Calculated properties

- monoclinic C24H20O4 [P21/c], under an applied pressure of 4 GPa: r2SCAN+D3(BJ) minimum optical phonon frequency ω_min at the Γ point (imaginary modes negative) 29.55 cm^-1
- monoclinic CrSBr (chromium sulfide bromide) [C2/m]: r2SCAN largest on-site spin moment 3.109 μ_B; vs expt.: CrSBr (orthorhombic FeOCl-type, Pmmn): ordered moment = 3.09 μB (for Cr, 1.8 K, neutron powder diffraction)
- hexagonal InPtU [P-62m]: HSE06 (remark: doubtful: it includes the strain energy of another functional's geometry) ΔH_f -0.97 eV atom⁻¹
- orthorhombic Pd2FeSe2 [Ibam], uniaxial [010] strain of -1.6%: PET-OMat-S (machine-learned potential) average volume per atom 16.1 A^3/atom
- rhombohedral Zn4Be3S5Se2 [R3m]: MACE-MPA-0 (machine-learned potential) minimum optical phonon frequency ω_min at the Γ point (imaginary modes negative) 40.25 cm^-1
- tetragonal PtCo3Fe3Mn [P4mm]: TM (remark: not the ground state) DOS near E_F (about ±0.2 eV) 0.865 states/eV per atom, spin polarization ratio near the Fermi energy -40.18 %, largest on-site spin moment 3.125 μ_B
- tetragonal Ni2Pt2Co3Pd3 [P4mm]: EAM (force field) Voigt–Reuss–Hill shear modulus 60.84 GPa, Young's modulus E in the Hill approximation 165.3 GPa, elastic stiffness constant C11 291.3 GPa, elastic stiffness constant C12 126.0 GPa, elastic stiffness constant C13 174.5 GPa, elastic stiffness constant C33 226.2 GPa
- trigonal Al3In3P4As2 [P3m1]: MS0 directional harmonic mean hole mass ⟨1/m_h*⟩⁻¹ 0.276 m0
- W3Co2Al3 [P-62m], -1.2% biaxial strain in the (11-20) plane: HISS DOS near E_F (about ±0.2 eV) 0.360 states/eV per atom, strain-induced change in total energy 3.725 meV per atom, average in-plane normal stress (+ tensile, − compressive) -3.729 GPa
- trigonal W6Zr7O30 [P3], in the Ti7W6O30 lattice: HSE06 DOS near E_F (about ±0.4 eV) 0.164 states/eV per atom
- triclinic PbSn4As2 [P1]: PET-OMat-S (machine-learned potential) minimum optical phonon frequency ω_min at the Γ point (imaginary modes negative) 10.61 cm^-1
- rhombohedral double perovskite TaBiBa2O6: CHGNet 0.3.0 (machine-learned potential) average volume per atom 16.3 A^3/atom
- orthorhombic Nb2ScLuSi2 [Ima2]: HSEsol DOS near E_F (about ±0.4 eV) 0.600 states/eV per atom
- trigonal AgRh3Ir2 [P3m1], in the Ir2Co3Ag lattice: WC calculated band gap 0.00 eV
- tetragonal PbRb2Br2I2 [I4/mmm]: PBEsol (remark: without LO-TO splitting) maximum zone-center phonon frequency (no LO-TO splitting) 123 cm^-1
- NiAuSn [F-43m]: r2SCAN D_calc 10.77 g cm⁻³, mean nearest-neighbor separation 2.656 Å, unit cell dimension a 6.134 Å, average of the 4 shortest interatomic distances from the Ni site 2.656 Å
- hexagonal GaNiTa [P-62m]: HSE06 (remark: doubtful: it includes the strain energy of another functional's geometry) energy per atom referenced to the F-43m structure 25.21 meV per atom
- Pu2O2S [P-3m1], +2.4% uniaxial strain along [0001], other dimensions held: HSE12s total magnetic moment per atom 2.00 μB per atom
- orthorhombic ordered Hg0.75Zn0.25S [Amm2]: LDA minimum optical phonon frequency ω_min at the Γ point (imaginary modes negative) 18.87 cm^-1
- tetragonal Zn4NdBa3 [P4/mmm]: PBEsol average volume per atom 29.4 A^3/atom
- TaSn4S6Se4 [P3m1]: optB88-vdW calculated band gap 0.00 eV
- hexagonal GaB2As3 [P63mc]: HSEsol calculated E_g^dir 0.885 eV
- trigonal Pt2Ge3 [P-3m1]: PBEsol D_calc 11.49 g cm⁻³, mean nearest-neighbor separation 2.560 Å, unit cell dimension a 4.123 Å, lattice constant c 5.968 Å, mean first-shell distance ⟨R⟩ for the Ge site 2.860 Å
- monoclinic Ag2Mn [C2/m], (010)-plane biaxial strain: +1.5%, cell clamped out of plane: r2SCAN DOS near E_F (about ±0.2 eV) 0.411 states/eV per atom, largest on-site spin moment 4.174 μ_B